Simulation summary

PBEsol run on Hf₂Ru [P4/mmm, No. 123] finished: density of states N(E) averaged over approximately EF ± 0.2 eV = 0.692 states/eV per atom, free-carrier plasma energy averaged over all directions = 4.200 eV, basal-plane Drude plasma energy ħω_p = 4.521 eV, Drude plasma frequency for light polarized along c = 3.471 eV, bulk resistivity × MFP, directional mean = 12.87 10⁻¹⁶ Ω m², in-plane ρ0 × λ (⊥ c) = 11.42 10⁻¹⁶ Ω m²
PBEsol run on Ag₂MgGeTe₄ [I4̄, No. 82] finished: single-crystal elastic constant C33 = 55.67 GPa, single-crystal elastic constant C44 = 18.36 GPa, Poisson's ratio (Voigt–Reuss–Hill average) = 0.361, polycrystalline longitudinal elastic wave velocity vl = 3.375 km/s, transverse acoustic velocity vT in polycrystalline form = 1.572 km/s, Debye temperature from elastic wave velocities = 167.7 K
MACE-MPA-0 (machine-learned potential) run on SrSc₂O₄ [Ama2, No. 40], +1% (010) biaxial strain, out-of-plane dimension fixed finished: energy difference ΔE with respect to the unstrained lattice = 1.266 meV per atom, direction-averaged in-plane stress σip (positive for tension) = 1.125 GPa
r2SCAN+rVV10 run on Sn₂ScSbS₅ [R3m, No. 160] finished: single-crystal elastic constant C33 = 25.75 GPa, single-crystal elastic constant C44 = 10.75 GPa, Poisson's ratio (Voigt–Reuss–Hill average) = 0.268
PBEsol run on Zr₄GaSi [I422, No. 97] finished: calculated E_gap = 0.00 eV
r2SCAN+D3(BJ) run on GeInSbSe [P3m1, No. 156] finished: hole effective mass mh* harmonically averaged over directions = 0.198 m_0
GW (G0W0 from r2SCAN) run on GaTaO₄ [C2/m, No. 12], fixed InTaO₄ cell finished: calculated E_gap = 5.12 eV; vs measured: unstrained GaTaO4 (P2/c): band gap 4.61 eV (powder, diffuse reflectance)
HSE06 run on rock-salt AlN, +0.8% [111] uniaxial strain finished: calculated Eg (direct) = 7.153 eV; vs measured: AlN (F-43m): smallest direct gap 5.93 eV (film, spectroscopic ellipsometry)
HSE03 run on Mg2ZnO3 [I4/mmm], at 4 GPa finished: calculated Eg (direct) = 5.124 eV
r2SCAN run on Sc₃CuIn₂Al₃ [P6̄2m, No. 189] finished: E_form = -0.48 eV/atom
r2SCAN run on Cd2Hg3STe4 [R3m] finished: unit-cell edge length a = 4.553 Å, unit cell dimension c = 55.66 Å, D_calc = 6.825 g/cm^3, mean nearest-neighbour distance = 2.753 Å
PBEsol run on Ti₄TaV₃Mn₂ [Amm2, No. 38], +2% [100] uniaxial strain finished: lowest zone-center optical phonon frequency (negative if imaginary) = 62.95 1/cm
LDA run on NaInSe2 [P-6m2] finished: volume per atom = 24.4 Å^3/atom; vs measured: NaInSe2 (R-3m): volume 23.79 Å³/atom (diffraction)
G0W0+BSE run on ordered Sr₀.₅Ca₀.₅AlSiO₄F [C2, No. 5], -2.25% (010) biaxial strain, out-of-plane dimension fixed finished: BSE refractive index at 589 nm = 1.706
r2SCAN+D3(BJ) run on Zr3S3Se2Te [Cm], +1.5% biaxial strain in the (001) plane finished: unit-cell edge length a = 19.79 Å, unit-cell edge length b = 3.818 Å, unit cell dimension c = 6.204 Å, D_calc = 4.649 g/cm^3, mean nearest-neighbour distance = 2.624 Å, minimum distance from Se to its nearest neighbors = 2.671 Å
PET-OMAD-S (machine-learned potential) run on ordered Ba₀.₅Sr₀.₅ZnSi₀.₇₅Ge₀.₂₅ [I4mm, No. 107] finished: volume per atom = 23.7 Å^3/atom
r2SCAN run on ZrNbAlC [P3̄m1, No. 164] finished: D_calc = 5.813 g/cm^3, mean nearest-neighbour distance = 2.403 Å, unit-cell edge length a = 3.217 Å, unit cell dimension c = 14.23 Å, minimum Al–neighbor distance d_min = 2.902 Å
r2SCAN run on Mg₃InN [Pm3̄m, No. 221] finished: unit-cell edge length a = 4.352 Å, D_calc = 4.064 g/cm^3, mean nearest-neighbour distance = 2.356 Å
r2SCAN run on ordered BaGaTa₀.₅Nb₀.₅O₅ [P1̄, No. 2], +2.4% (001) biaxial strain, out-of-plane dimension fixed finished: lowest zone-center optical phonon frequency (negative if imaginary) = 63.74 1/cm, ⟨ε∞⟩ = 4.172, isotropically averaged refractive index n(λ → ∞) = 2.043
LDA run on fcc Pd, +3.6% [110] uniaxial strain, lateral dimensions fixed finished: density of states N(E) averaged over approximately EF ± 0.2 eV = 2.187 states/eV per atom, average band velocity magnitude at EF = 2.938 10⁵ m/s, free-carrier plasma energy averaged over all directions = 7.459 eV, bulk resistivity × MFP, directional mean = 4.131 10⁻¹⁶ Ω m², energy difference ΔE with respect to the unstrained lattice = 16.75 meV per atom, σ (uniaxial, tension positive) = 9.805 GPa; vs measured: unstrained Pd (Fm-3m): plasma energy 6.5 eV (crystalline, Drude fit)
PBEsol run on BaLaTe₂ [R3̄m, No. 166], (0001) in-plane biaxial strain of +1% finished: density of states N(E) averaged over approximately EF ± 0.2 eV = 0.508 states/eV per atom, average band velocity magnitude at EF = 5.232 10⁵ m/s, energy difference ΔE with respect to the unstrained lattice = 1.216 meV per atom, direction-averaged in-plane stress σip (positive for tension) = 0.521 GPa
r2SCAN run on CuAs [P-3m1] finished: in-plane ρ0 × λ (⊥ c) = 9.437 10⁻¹⁶ Ω m², c-axis resistivity–mean free path product = 16.86 10⁻¹⁶ Ω m²
PBEsol run on MgV₂O₆ [C2/m, No. 12], under an applied pressure of 8 GPa finished: calculated Eg (direct) = 2.496 eV
DD-RSH-CAM run on AuAlS2 [P42/m] finished: calculated Eg (direct) = 5.396 eV